* CaGaH₅ in P2₁, +2% biaxial strain in the (001) plane: r2SCAN (remark: without LO-TO splitting) ω_max(Γ) 1967 cm^-1
* Mn₂FeGa in F4̄3m: MACE-MPA-0 (machine-learned potential) ΔEf -0.06 eV/atom
* Tl₂In₃P₃S₃ in Pm: optB88-vdW volume 28.1 Å3/atom
* LaScSe₂ in R3̄m: PBEsol+SOC N(E) within ~0.2 eV of EF 0.568 states/eV per atom, mean carrier speed at the Fermi energy 5.602 10⁵ m/s
* PbGeSi₄ in Imm2: TASK average electron effective mass 0.32 m0
* Cr₃Ga in Fm3̄m: PBEsol (remark: without LO-TO splitting) ω_max(Γ) 281 cm^-1
* BCl in P42/nmc, at 1 GPa: PET-OMat-S+D3(BJ) (machine-learned potential) (remark: without LO-TO splitting) ω_max(Γ) 1386 cm^-1 [experiment: BCl (P42/nmc) at ambient pressure: highest zone-centre phonon = 1302 cm⁻¹ (Raman and infrared spectroscopy)]
* SnGeO2 in P4mm: LDA ω_max(Γ) of the simulation cell 556.8 cm^-1